## C18H4Cl4N4S4 (P-1), at 2 GPa
rVV10 results
volume: 12.3 Å³ per atom
measured: C18H4Cl4N4S4 (P-1) at ambient pressure: volume = 13.47 Å³/atom (93 K, diffraction)

## Ca₄NiSe₆ (R3̄c, no. 167)
DFT (PBEsol) results
bulk modulus: 41 GPa

## uranium diantimonide (USb₂) (Pa3̄, no. 205)
DFT (PBEsol) results
volume: 32.4 Å³ per atom
measured: USb2 (P4/nmm): volume = 26.59 Å³/atom (diffraction)

## Co₂Al₃ (P3̄m1, no. 164)
GAM results
density of states within about 0.2 eV of the Fermi level: 0.837 states/eV per atom

## ordered InP₀.₈₇₅As₀.₁₂₅ (Fmm2, no. 42)
GFN1-xTB (tight binding) results
shear modulus (Hill average): 23.94 GPa
Young's modulus (Hill average): 64.05 GPa
Poisson's ratio (Hill average): 0.338
Vickers hardness (empirical estimate): 3.615 GPa
longitudinal speed of sound in a polycrystal: 4.562 km/s
transverse speed of sound in a polycrystal: 2.260 km/s

## β-trilithium phosphate, -1% axial strain in the [100] direction
PET-OMat-S (machine-learned potential) results
volume: 9.9 Å³ per atom
measured: unstrained Li3PO4 (Pmn21): volume = 9.72 Å³/atom (diffraction)

## C8H6N2O2S4 (P-1), at 1.5 GPa
HSE06+D3 results
volume: 11.5 Å³ per atom
measured: C8H6N2O2S4 (P-1) at ambient pressure: volume = 12.81 Å³/atom (298 K, diffraction)

## GeSSe (P2, no. 3)
DFT-LDA results
lowest optical phonon at the zone centre (negative if imaginary): 53.76 cm⁻¹

## Ag₁₂Al₅Ga (P6̄2m, no. 189)
r2SCAN meta-GGA results
density of states within about 0.4 eV of the Fermi level: 0.262 states/eV per atom

## K₂ZrF₄Br₂ (I4/mmm, no. 139)
DFT-LDA results
volume: 21.9 Å³ per atom

## ordered PtSn₀.₅Si₀.₅ (P2₁/m, no. 11)
r2SCAN meta-GGA results
volume: 18.0 Å³ per atom

## RuAuF₆ (R3̄, no. 148)
HSE06 hybrid DFT results
magnetic moment: 0.38 μB per atom

## CaIn₂SiO₆ (Cc, no. 9), external pressure of 8 GPa
DFT (PBEsol) results
volume: 12.1 Å³ per atom

## lithium aluminum diselenide (LiAlSe₂) (Aem2, no. 39)
DFT (PBEsol) results
shear modulus (Hill average): 15.87 GPa
Young's modulus (Hill average): 41.74 GPa
highest zone-centre vibration of the computed cell: 419.8 cm⁻¹
median energy of the optical transitions: 5.774 eV
energy relative to the I-42d order: 49.01 meV/atom
Poisson's ratio (Hill average): 0.315

## CaAl2SnO6 (P-3m1)
vdW-DF3-opt2 results
volume: 11.5 Å³ per atom

## neptunium(III) bromide (NpBr₃) (P6₃/m, no. 176)
r2SCAN meta-GGA results
volume: 30.4 Å³ per atom
measured: volume = 29.73 Å³/atom (diffraction)